When tetragonal Al6 As4 Se4 Zn1 (#121) is calculated with r²SCAN+rVV10, the elastic shear modulus is 35 GPa and the Young's modulus E is 88 GPa.
When rhombohedral Lu1 O6 Sc1 Sr3 (#167) is calculated with DFT-r2SCAN, the mass density is 5.96 g/cm³, the E_compound − E_competing phases is 26 meV atom⁻¹ and the cohesive energy (E_coh) is 6.17 eV atom⁻¹.
When the (0001) surface of Ti2MoTe2S4 (R-3m) is calculated with DFT-r2SCAN, the E_surf is 0.04 J m-2.
When orthorhombic Co1 Ni9 (#63) is calculated with DFT-r2SCAN, the bulk modulus is 216 GPa.
We ran DFT-r2SCAN on trigonal Al1 Rh2 Si2 (#164) and found that its calculated energy band gap is 0.00 eV.
When triclinic Mg2 O8 Sn3 (#2) is calculated with DFT-r2SCAN, the total magnetic moment per atom is 0.00 Bohr magnetons per atom.
We ran DFT-r2SCAN on tetragonal C5 Nb1 Zr4 (#139) and found that its E_f is -0.93 eV atom⁻¹.
When LiSr4B3N6 (Im-3m) is calculated with DFT-r2SCAN, the average volume per atom is 14.7 A^3/atom. Experimentally, LiSr4B3N6 (Im-3m) has a volume of 14.80 Å³/atom (diffraction).
When orthorhombic F12 In1 Na3 Zn4 (#26) is calculated with r²SCAN+rVV10, the E_f is -2.65 eV atom⁻¹.
We ran r²SCAN+rVV10 on HgBeO2 (I-42d) and found that its elastic shear modulus is 48 GPa and its Young's modulus E is 131 GPa.
When orthorhombic Co2 Mn1 Nb1 (#44) is calculated with DFT-r2SCAN, the average volume per atom is 13.3 A^3/atom.
When LiCu2Si (Fm-3m) is calculated with DFT-r2SCAN, the average volume per atom is 11.6 A^3/atom. As measured, LiCu2Si (Fm-3m) has a volume of 12.04 Å³/atom (diffraction).
When trigonal B1 Pd2 (#164) is calculated with DFT-r2SCAN, the E_f is -0.18 eV atom⁻¹.
When cubic WN (tungsten mononitride) (#221) is calculated with DFT-r2SCAN, the E_f is -0.48 eV atom⁻¹. Experimentally, WN (phase not stated) has a formation enthalpy of -24 kJ/mol.
We ran r²SCAN+rVV10 on Tl3CaHgTa3O14 (C2/c) and found that its average volume per atom is 13.1 A^3/atom.
When trigonal Be1 Ca1 H1 P1 (#156) is calculated with HSE06 with spin-orbit coupling where it matters, at 300 K, the density of states effective mass of holes calculated with the HSE06 hybrid functional is 0.45 m_e.
When rhombohedral Cs1 Nd1 Se2 (#166) is calculated with r²SCAN+rVV10, the elastic shear modulus is 22 GPa and the Young's modulus E is 56 GPa.
We ran DFT-r2SCAN on a (10-16)-oriented surface of hexagonal Al1 B4 Sc1 W2 (#194) and found that its E_surf is 2.50 J m-2.
When a (001)-oriented surface of monoclinic Nb7 O40 Re1 Rh1 Ta7 (#8) is calculated with DFT-r2SCAN (remark: may be polar), the E_surf is 0.88 J m-2.
We ran DFT-r2SCAN on tetragonal Pd1 Ta1 W2 (#123) and found that its elastic shear modulus is 116 GPa and its Young's modulus E is 303 GPa.
We ran QSGW with the vertex on HgO (P3121) and found that its vertex-corrected QSGW band gap is 3.65 eV and its minimum direct band gap from QSGW with vertex corrections is 3.76 eV. Measurements on HgO (Pnma) find a band gap of 2.2 eV.
When monoclinic Cs2 Ge1 Te3 (#12) is calculated with r²SCAN+rVV10, the elastic shear modulus is 4 GPa and the Young's modulus E is 11 GPa.
We ran HSEsol on triclinic Au1 Bi7 Cl48 K24 (#2) and found that its calculated band gap with SOC is 2.04 eV, its mass density is 2.88 g/cm³ and its E_compound − E_competing phases is 13 meV atom⁻¹.
We ran DFT-HSE06 on LiBeB5As (Cmce) and found that its calculated lowest direct bandgap is 3.21 eV.